At the rev-vdW-DF2 level, SnIn<sub>2</sub>Se<sub>4</sub> (tin indium selenide) (R-3m) (ordered, space group R-3m, 20% unlike pairs) shows a near-Fermi-level density of states (DOS, window half-width ≈ 0.4 eV) of 0.272 states/eV per atom and an E − E(R-3m order, 40% unlike pairs) of 2.001 meV atom⁻¹.

According to DFT-r2SCAN, Cu<sub>3</sub>AlGa<sub>2</sub>Te<sub>6</sub> (copper aluminum gallium telluride) (P31m) has a near-Fermi-level density of states (DOS, window half-width ≈ 0.4 eV) of 0.219 states/eV per atom.

According to DFT (LDA), Al<sub>3</sub>B<sub>3</sub>N<sub>4</sub>As<sub>2</sub> (P3m1) has a near-Fermi-level density of states (DOS, window half-width ≈ 0.4 eV) of 0.096 states/eV per atom.

According to N12, Pt<sub>3</sub>AgAu intermetallic (Cm) (ordered, space group R3m) has a near-Fermi-level density of states (DOS, window half-width ≈ 0.4 eV) of 0.903 states/eV per atom.

According to N12, Cr6FeCoB4 (Amm2) (+1.6% biaxial strain in the (001) plane) has a near-Fermi-level density of states (DOS, window half-width ≈ 0.4 eV) of 0.837 states/eV per atom.

According to GAM, Cd<sub>2</sub>Si<sub>2</sub>PAs<sub>3</sub> (Cm) (ordered, space group P1, 50% unlike pairs) has a near-Fermi-level density of states (DOS, window half-width ≈ 0.4 eV) of 0.117 states/eV per atom.

At the DFT-r2SCAN level, Pd<sub>5</sub>P (palladium phosphide) (C2/m) (remark: doubtful: this method may have relaxed the cell to another structure than the given one) shows a near-Fermi-level density of states (DOS, window half-width ≈ 0.4 eV) of 0.513 states/eV per atom.

At the r²SCAN+SOC level, HfNb<sub>3</sub>In<sub>2</sub> intermetallic (P1) ((001) in-plane biaxial strain of -3%) shows a near-Fermi-level density of states (DOS, window half-width ≈ 0.4 eV) of 0.695 states/eV per atom.

Experiment gives CoPt3 (Pm-3m) an ordered moment of 1.64 μB (for Co, polarized neutron diffraction). At the MS0 level, L12 CoPt<sub>3</sub> (spin-parallel state) shows a near-Fermi-level density of states (DOS, window half-width ≈ 0.4 eV) of 1.252 states/eV per atom, a spin polarization near the Fermi level of -47.26 % and a largest on-site spin moment of 2.229 μB.

At the DFT (LDA) level, Ag<sub>10</sub>AlCd intermetallic (C2/m) shows a near-Fermi-level density of states (DOS, window half-width ≈ 0.4 eV) of 0.285 states/eV per atom.

According to vdW-DF2, Sc2CrAu9 (P4/mmm) has a near-Fermi-level density of states (DOS, window half-width ≈ 0.4 eV) of 0.698 states/eV per atom, a spin polarization near the Fermi level of 3.11 % and a largest on-site spin moment of 3.808 μB.

At the DFT-PBEsol level, InAl<sub>5</sub>P<sub>3</sub>Sb<sub>3</sub> (P3m1) shows a near-Fermi-level density of states (DOS, window half-width ≈ 0.4 eV) of 0.091 states/eV per atom.